Calculated properties

- Ti5Ta [P-62m], +2.4% [0001] uniaxial strain: r2SCAN+SOC density of states within about 0.2 eV of the Fermi level 1.376 states/eV per atom, energy relative to the unstrained cell 5.452 meV/atom, uniaxial stress, positive in tension 3.973 GPa
- ScIn3N4 [Pm-3m]: PBEsol calculated band gap 0.22 eV
- Ta6AlGa [Amm2]: r2SCAN density of states within about 0.2 eV of the Fermi level 0.430 states/eV per atom
- Sr2Pt3LiAs4 [P-4m2], same cell size and shape as Sr2Pt3LiSb4: r2SCAN (remark: doubtful) density of states within about 0.2 eV of the Fermi level 0.352 states/eV per atom
- KBaHgSb [P4/nmm]: N12-SX calculated band gap 1.23 eV
- NiCo4Ge2 [R-3m], under biaxial strain of +1.5% in the (0001) plane, other dimensions fixed: r2SCAN (remark: doubtful) density of states within about 0.2 eV of the Fermi level 0.689 states/eV per atom, spin polarisation near the Fermi level -24.73 %, largest spin moment on one atom 1.456 μB, energy relative to the unstrained cell 3.458 meV/atom, mean in-plane stress, positive in tension 3.547 GPa
- α-PbO2-type SnO2 [Pbcn], +2.4% [001] uniaxial strain: SevenNet-l3i5 (machine-learned potential) volume 12.5 Å³/atom; vs experiment: unstrained SnO2 (P42/mnm): volume 11.91 Å³/atom (diffraction)
- YCuGeS3 [P2_1/m]: r2SCAN mean electron effective mass 0.95 m_e
- W2Pt2AlCu [P2_1/m], under biaxial strain of -3% in the (001) plane, other dimensions fixed: mBEEF density of states within about 0.4 eV of the Fermi level 0.466 states/eV per atom
- Ta2InSe2S2 [Cc], Cc ordered phase, 57% dissimilar pairs: PBEsol volume 22.6 Å³/atom
- MgCdSe2 [Amm2], under biaxial strain of +0.5% in the (100) plane: r2SCAN calculated band gap 1.89 eV
- AgBr [P6_3mc], under an applied pressure of 3 GPa: GLLB-SC hole mass (harmonic mean over directions) 0.568 m_e; vs experiment: AgBr (Fm-3m) at ambient pressure: hole mass 0.79 m_e (single crystal, polaron mass; one of two values from band anisotropy, cyclotron resonance)
- CaOsF6 [R-3m]: PBEsol volume 12.5 Å³/atom
- HfTi5Sn4 [P4/m], +1.5% biaxial strain in the (001) plane: HSE06 calculated band gap 0.00 eV
- Co2S [Cmcm]: v2-sregTM density of states within about 0.2 eV of the Fermi level 0.914 states/eV per atom
- Ti2GaC [R3m], uniaxial [1-100] strain of +2%, laterally clamped: SevenNet-0 (machine-learned potential) energy relative to the unstrained cell 4.158 meV/atom, uniaxial stress, positive in tension 4.716 GPa
- Zr2HfPdSi4 [Pm], +3.6% [100] uniaxial strain: r2SCAN density of states within about 0.2 eV of the Fermi level 0.373 states/eV per atom, energy relative to the unstrained cell 3.902 meV/atom, uniaxial stress, positive in tension 2.490 GPa
- Co2PtCu4 [Imm2], same cell size and shape as Co2PtNi4: PBEsol mean distance to the nearest neighbour 2.456 Å, mean distance from the Cu site to its 12 nearest neighbours 2.501 Å
- Bi3SbSe2Te4 [Pm], under biaxial strain of +2% in the (010) plane: evGW0@r2SCAN calculated smallest direct gap 0.703 eV
- Bi2SbTe3 [P-3m1], -3% [0001] uniaxial strain: vdW-DF3-opt1 volume 32.9 Å³/atom
- CoPtCuAl3 [Pmm2]: PET-OMat-S (machine-learned potential) formation energy -0.17 eV/atom
- RuRhCo [Pmm2]: PET-OMat-S (machine-learned potential) shear modulus (Hill average) 127.4 GPa, Young's modulus (Hill average) 312.1 GPa, Poisson's ratio (Hill average) 0.225, longitudinal speed of sound in a polycrystal 5.659 km/s, transverse speed of sound in a polycrystal 3.370 km/s, elastic Debye temperature 472.7 K
- Rh2Ni3 [Immm]: PBEsol longest distance from Ni to its first shell of neighbours 2.601 Å
- rock-salt PbTe [Fm-3m]: r2SCAN+rVV10 Poisson's ratio (Hill average) 0.246, longitudinal speed of sound in a polycrystal 3.162 km/s, transverse speed of sound in a polycrystal 1.836 km/s, elastic Debye temperature 186.7 K; vs experiment: Poisson's ratio 0.256 (isotropic average of measured elastic constants), longitudinal speed of sound 2807 m/s, transverse speed of sound 1600 m/s (NaCl type), Debye temperature 125 K (cubic, single crystal)